Ta6NbWC4N4 in Fmm2, +1% uniaxial strain along [010] / PET-OMat-S (machine-learned potential) / energy relative to the unstrained cell: 1.796 meV/atom / uniaxial stress, positive in tension: 5.139 GPa
intermetallic Cr3Ni2 in P4/mmm / DFT (r2SCAN) (remark: doubtful; without LO-TO splitting) / top optical phonon: 289 cm⁻¹
MgZnO2 in Pna21 / MACE-MPA-0 (machine-learned potential) / energy of formation: -2.18 eV per atom
Sn2PtS3Se3 in P3m1 / MACE-MPA-0+D3(BJ) (machine-learned potential) / shear modulus (Hill average): 21.28 GPa / Young's modulus (Hill average): 54.51 GPa / elastic constant C11: 126.3 GPa / elastic constant C12: 47.50 GPa / elastic constant C13: 17.31 GPa / elastic constant C33: 36.75 GPa
rubidium barium zinc sulfide (Rb2BaZn2S4) in P-1, P-1 order with 25% unlike pairs / DFT (PBEsol) (remark: doubtful: it relaxed to a cell whose proportions differ from the given one's by over 8%) / volume: 28.5 Å³ per atom
Sr2SeI2 in P-3m1 / r2SCAN+rVV10 / energy of formation: -2.25 eV per atom
V4Ni in Fmmm / SevenNet-0 (machine-learned potential) / lowest optical phonon at the zone centre (negative if imaginary): 69.54 cm⁻¹
Sr2Zn2As3 in C2/m, -1.2% biaxial strain in the (001) plane / DFT (r2SCAN) / lattice constant a: 16.09 Å / lattice constant b: 4.232 Å / lattice constant c: 11.98 Å / density: 5.326 g/cm³ / mean distance to the nearest neighbour: 2.689 Å / shortest distance from Sr to its first shell of neighbours: 3.063 Å [experiment: Sr2Zn2As3 (C2/m): a = 16.212, b = 4.275, c = 11.955 Å (on the paper's own axes)]